r²SCAN run on Rb₂SrPbBr₆ (P2₁/c, monoclinic) finished: theoretical electronic band gap = 3.06 eV
r²SCAN run on GeSn₃O₄ (P4mm, tetragonal) (remark: doubtful: it includes the strain energy of another functional's geometry) finished: enthalpy of formation = -1.27 eV/atom
rSCAN run on Pb2ZrSnO6 (Fm-3m) (remark: doubtful) finished: harmonic mean of the directional hole effective masses = 0.820 m₀
PET-OMat-S (machine-learned potential) run on CdHgSnS₄ (I4̄, tetragonal) finished: enthalpy of formation = -0.36 eV/atom
r²SCAN run on MoTe₂ (P2₁/m, monoclinic), [010] axis strained uniaxially by +1% finished: electronic density of states near the Fermi level (within about 0.4 eV) = 0.312 states/eV per atom
PET-OMat-S (machine-learned potential) run on FeNiGe2 (Pmc21) (remark: without LO-TO splitting) finished: top zone-centre optical mode = 299 cm⁻¹
PBE+D3(BJ) run on Mo₃ReS₈ (P6̄m2, hexagonal) finished: a-axis lattice constant = 3.146 angstrom, unit cell dimension c = 23.97 angstrom, ρ_calc = 5.905 g/cc, average nearest-neighbor distance = 2.398 angstrom
GGA-PBE run on ThCr2Si2-type BaPd₂As₂, (001) in-plane biaxial strain of +1.2% finished: electronic density of states near the Fermi level (within about 0.2 eV) = 0.430 states/eV per atom
PBE+D3 run on B1 AlN (remark: without LO-TO splitting) finished: top zone-centre optical mode = 463 cm⁻¹ [experiment: AlN (F-43m): highest zone-centre phonon = 646 cm⁻¹ (film, infrared spectroscopic ellipsometry)]
GGA-PBE run on W₆Mn₆C (Fd3̄m, cubic) finished: total magnetic moment per atom = 0.00 μB per atom
GGA-PBEsol run on YAlO₃ (R32, rhombohedral), [11̄00] axis strained uniaxially by +2.4% finished: a-axis lattice constant = 5.421 angstrom, unit cell dimension c = 13.66 angstrom, ρ_calc = 4.775 g/cc, average nearest-neighbor distance = 1.998 angstrom, distance from aluminum to the closest atom in its first coordination shell = 1.944 angstrom, maximum first-shell bond length around aluminum = 2.007 angstrom [experiment: unstrained YAlO3 (perovskite, Pnma): density = 5.37 g/cm³ (single crystal)]
HSE06@PBE run on MgB₂C₂ (P3̄m1, trigonal) finished: theoretical electronic band gap = 2.83 eV
r²SCAN run on beta-Y₂Si₂O₇ (remark: doubtful: the differences between the cells may be largely numerical noise or rounding) finished: harmonic mean of the directional hole effective masses = 2.646 m₀
GGA-PBEsol run on Al₂CS (R3m, rhombohedral), (0001) in-plane biaxial strain of -3% finished: ΔE vs. the undeformed cell = 25.95 meV atom⁻¹, ⟨σ∥⟩ (tension positive) = -9.417 GPa
PET-OMat-S (machine-learned potential) run on Heusler ScCu2In (Fm-3m) finished: longitudinal acoustic velocity (polycrystalline average) = 4.667 km/s, transverse elastic wave velocity in the polycrystal = 2.526 km/s, elastic-constant Debye temperature TD = 330.0 K
r²SCAN run on Mn₅Cr₆VO₁₆ (P1, triclinic) finished: total magnetic moment per atom = 0.21 μB per atom
revTPSS run on LaRu₃Si₂ (P6/mmm, hexagonal) finished: electronic density of states near the Fermi level (within about 0.2 eV) = 0.897 states/eV per atom
mBJ run on tetragonal BiFeO₃, +1.6% biaxial strain in (001), no Poisson relaxation finished: largest single-site spin moment (m_max) = 3.995 μB [experiment: unstrained BiFeO3 (R3c): ordered moment = 3.75 μB (for Fe)]
PBE+U run on RbEu2Nb3O10 (P4/mmm) finished: enthalpy of formation = -3.14 eV/atom
r²SCAN run on CsCl-type FeRh finished: total magnetic moment per atom = 2.18 μB per atom [experiment: saturation moment per atom = 1.85 μB (CsCl-type, polycrystal, 52.0 at.% Rh; high-temperature ferromagnetic phase, extrapolated to 0 K, magnetization)]
PET-OMAD-S (machine-learned potential) run on AuCuSn₂ (R3, rhombohedral) finished: mean atomic volume = 20.4 A^3/atom
DFT-LDA run on BaCaF₂Cl₂ (P4mm, tetragonal), [001] axis strained uniaxially by +1.6% finished: average lateral strain = -0.581 %
SevenNet-0+D3(BJ) (machine-learned potential) run on CaAl₂ZrO₆ (R32, rhombohedral) finished: mean atomic volume = 9.9 A^3/atom
PBEsol+D3(BJ) run on Cs2SnI6 (Fm-3m), -3% biaxial strain in the (001) plane, other dimensions held finished: theoretical electronic band gap = 0.00 eV